Computed values

crystal	space group	case	lab value	method	remark	result
cubic hafnium(IV) nitride	I-43d	Er(Hf), 1 out of 12	undoped Hf3N4 (I-43d): band gap 2.05 eV (soft X-ray absorption and emission spectroscopy)	TM	-	calculated max. energy gap near EF 0.510 eV; calculated HOMO-LUMO gap 0.000 eV
CuGaO2 (copper gallium oxide)	Cmcm	-	-	DFT-PBEsol	doubtful: two programs disagree under PBEsol	direction-averaged hole mass mh (harmonic mean) 3.380 mₑ
Nb-Pt-Pd compound Nb2PtPd9	P4/mmm	neutral Pt(Pd) (site 3 of 4), simulation box of 24 atoms	-	r2SCAN+SOC	-	N(E) within ~0.4 eV of EF 0.497 states/eV per atom
cadmium mercury sulfide (Cd4HgS5)	Imm2	-	-	Stillinger-Weber (force field)	-	frequency of the lowest Γ-point optical mode (negative values denote imaginary frequencies) 66.09 cm⁻¹